Simulation summary

ordered Si$_{1.5}$Ge$_{0.5}$C (P2$_{1}$) was studied in r2SCAN meta-GGA, where its average volume per atom equals 13.3 Å³ per atom. When CdS (F-43m) is measured, the volume is 24.81 Å³/atom (diffraction). Within PET-OMat-S (machine-learned potential), zinc-blende CdS is found to have an average volume per atom of 26.2 Å³ per atom. CdZn$_{2}$O$_{3}$ (Cm) was studied in SevenNet-l3i5 (machine-learned potential), where its average volume per atom equals 13.9 Å³ per atom. HfMoN$_{2}$ (P-6m2) was studied in PET-OMAD-S (machine-learned potential), where its average volume per atom equals 10.5 Å³ per atom. Within DFT (PBEsol), Al2InB3N6 (Cm) is found to have an average volume per atom of 9.8 Å³ per atom. ordered Mg$_{0.5}$Zn$_{0.5}$O (Cm) was studied in SevenNet-0 (machine-learned potential), where its average volume per atom equals 12.3 Å³ per atom. Within DFT (PBEsol), Cs$_{2}$SnPbI$_{6}$ (P4/mmm) is found to have an average volume per atom of 47.9 Å³ per atom. Experimentally, MgCl2 (P-3m1) has a volume of 22.68 Å³/atom (diffraction). β-MgCl$_{2}$ (P-3m1) was studied in PET-MAD-S 1.6+D3(BJ) (machine-learned potential), where its average volume per atom equals 22.0 Å³ per atom. ordered Cd$_{0.5}$Hg$_{0.5}$S$_{0.5}$Se$_{0.5}$ (P3m1) was studied in PET-OMat-S (machine-learned potential), where its average volume per atom equals 28.4 Å³ per atom. CoCrFeO$_{4}$ (Imma) was studied in rigid-ion Morse (force field) (remark: not the ground state), where its average volume per atom equals 10.4 Å³ per atom. Experiment gives Ca (Fm-3m) a volume of 43.93 Å³/atom (298 K, diffraction). fcc Ca (Fm-3m) was studied in DFT (PBE), where its average volume per atom equals 42.2 Å³ per atom. Within PET-OMAD-S+D3(BJ) (machine-learned potential), Li$_{9}$BiSb$_{2}$ (Immm) is found to have an average volume per atom of 16.0 Å³ per atom.